{"compound": "GaAlB2N4", "space_group": "P3m1", "system": "at 2 GPa", "method": "PBE+D3(BJ)", "density of states within about 0.2 eV of the Fermi level [states/eV per atom]": 0.355}
{"compound": "CuFe", "space_group": "P-6m2", "method": "DFT (PBE)", "density of states within about 0.2 eV of the Fermi level [states/eV per atom]": 0.774, "mean Fermi velocity [10⁵ m/s]": 3.773, "spin polarisation near the Fermi level [%]": -45.80, "largest spin moment on one atom [μB]": 2.451, "experiment": "Fe0.5Cu0.5 (alloy, Fm-3m): ordered moment 2.35 μB (for Fe, low-temperature saturation magnetization)"}
{"compound": "GeSi3C3Sn", "space_group": "Pmm2", "system": "+1.5% uniaxial strain along [100]", "method": "PBE+D3(BJ)", "density of states within about 0.2 eV of the Fermi level [states/eV per atom]": 0.150}
{"compound": "rutile VO2", "method": "RPBE", "density of states within about 0.2 eV of the Fermi level [states/eV per atom]": 0.535, "spin polarisation near the Fermi level [%]": 99.90, "largest spin moment on one atom [μB]": 1.082}
{"compound": "RuNiSi4", "space_group": "P4/mmm", "system": "+3% biaxial strain in the (110) plane, other dimensions held", "method": "DFT (PBE)", "density of states within about 0.2 eV of the Fermi level [states/eV per atom]": 0.362, "energy relative to the unstrained cell [meV/atom]": 25.30, "mean in-plane stress, positive in tension [GPa]": 8.923}
{"compound": "NbMoSe4", "system": "ultrathin sheet, in-plane εxx = εyy = +1.6%", "method": "r2SCAN meta-GGA", "density of states within about 0.2 eV of the Fermi level [states/eV per atom]": 0.530}
{"compound": "Hf3TiVN5", "space_group": "Imm2", "system": "+2% [010] uniaxial strain, lateral dimensions fixed", "method": "DFT (PBE)", "remark": "doubtful", "density of states within about 0.2 eV of the Fermi level [states/eV per atom]": 0.568, "energy relative to the unstrained cell [meV/atom]": 6.898, "uniaxial stress, positive in tension [GPa]": 9.917}
{"compound": "Fe2IrNi5", "space_group": "I4/mmm", "system": "under 16 GPa", "method": "optB88-vdW", "density of states within about 0.2 eV of the Fermi level [states/eV per atom]": 0.918, "spin polarisation near the Fermi level [%]": -31.79, "largest spin moment on one atom [μB]": 2.782}
{"compound": "V2O5", "space_group": "Cmmm", "method": "DFT (PBEsol)", "density of states within about 0.2 eV of the Fermi level [states/eV per atom]": 0.175}
{"compound": "ordered PdGe0.5Si0.5", "space_group": "Pmc21", "system": "applied [001]–[100] shear of +1.8%", "method": "DFT (PBEsol)", "density of states within about 0.2 eV of the Fermi level [states/eV per atom]": 0.283, "energy relative to the unstrained cell [meV/atom]": 1.300, "shear stress [GPa]": 1.519}
{"compound": "PdFe", "space_group": "R-3m", "method": "SCAN", "density of states within about 0.2 eV of the Fermi level [states/eV per atom]": 0.798, "mean Fermi velocity [10⁵ m/s]": 4.205, "spin polarisation near the Fermi level [%]": -67.73, "largest spin moment on one atom [μB]": 3.094, "experiment": "PdFe (CuAu (L1_0) type, ordered, P4/mmm): ordered moment 2.9 μB (for Fe, extrapolated to 0 K, neutron diffraction and magnetization)"}
{"compound": "TaSnTe4", "system": "sheet", "method": "PW91", "remark": "doubtful", "density of states within about 0.2 eV of the Fermi level [states/eV per atom]": 0.368}
{"compound": "TaVN2", "space_group": "P4/mmm", "method": "revTPSS", "density of states within about 0.2 eV of the Fermi level [states/eV per atom]": 0.535, "spin polarisation near the Fermi level [%]": 27.23, "largest spin moment on one atom [μB]": 1.288}
{"compound": "Ru3Pt", "space_group": "Imm2", "method": "PW91", "density of states within about 0.2 eV of the Fermi level [states/eV per atom]": 1.068, "mean Fermi velocity [10⁵ m/s]": 3.962}
{"compound": "TiAl", "space_group": "P4/mmm", "system": "at the lattice parameters of MnAl", "method": "DFT (PBE)", "density of states within about 0.2 eV of the Fermi level [states/eV per atom]": 0.792, "mean Fermi velocity [10⁵ m/s]": 4.045, "shear modulus (Hill average) [GPa]": 95.14, "Young's modulus (Hill average) [GPa]": 250.9, "elastic constant C11 [GPa]": 321.1, "elastic constant C12 [GPa]": 160.8, "experiment": "unstrained TiAl (γ, P4/mmm): shear modulus 75.7 GPa (298 K), Young's modulus 170 GPa (298 K, approximate)"}
{"compound": "PbGeCSi", "space_group": "R3m", "system": "under 8 GPa", "method": "DFT (PBEsol)", "density of states within about 0.2 eV of the Fermi level [states/eV per atom]": 0.332, "mean Fermi velocity [10⁵ m/s]": 10.09}
{"compound": "CoNiSi4", "space_group": "R-3m", "method": "DFT (PBEsol)", "density of states within about 0.2 eV of the Fermi level [states/eV per atom]": 0.177}
{"compound": "NaCd", "space_group": "Pmmn", "method": "r2SCAN meta-GGA", "density of states within about 0.2 eV of the Fermi level [states/eV per atom]": 0.370}
{"compound": "Cs3NbAl2B3", "space_group": "P-62m", "method": "optB88-vdW", "density of states within about 0.2 eV of the Fermi level [states/eV per atom]": 1.023}
{"compound": "CuS2", "space_group": "Cmcm", "system": "at 20 GPa", "method": "rev-vdW-DF2", "density of states within about 0.2 eV of the Fermi level [states/eV per atom]": 0.405}
{"compound": "V3Fe3Co2", "space_group": "P-4m2", "system": "biaxial ε∥ = -0.5%, (001) plane", "method": "DFT (PBEsol)", "density of states within about 0.2 eV of the Fermi level [states/eV per atom]": 0.899, "spin polarisation near the Fermi level [%]": 5.54, "largest spin moment on one atom [μB]": 2.254, "energy relative to the unstrained cell [meV/atom]": 0.614, "mean in-plane stress, positive in tension [GPa]": -1.581}
{"compound": "FeCo3", "space_group": "Pmm2", "method": "DFT (PBE)", "density of states within about 0.2 eV of the Fermi level [states/eV per atom]": 1.103, "mean Fermi velocity [10⁵ m/s]": 2.237, "spin polarisation near the Fermi level [%]": -52.49, "largest spin moment on one atom [μB]": 2.409}
{"compound": "WNbS2Se2", "space_group": "P3m1", "system": "biaxial ε∥ = +1.5%, (0001) plane", "method": "GFN1-xTB (tight binding)", "density of states within about 0.2 eV of the Fermi level [states/eV per atom]": 0.795, "energy relative to the unstrained cell [meV/atom]": 4.220, "mean in-plane stress, positive in tension [GPa]": 2.396}
{"compound": "HfMoSe2Te2", "system": "ultrathin sheet", "method": "AM05", "density of states within about 0.2 eV of the Fermi level [states/eV per atom]": 0.601, "largest spin moment on one atom [μB]": 0.001}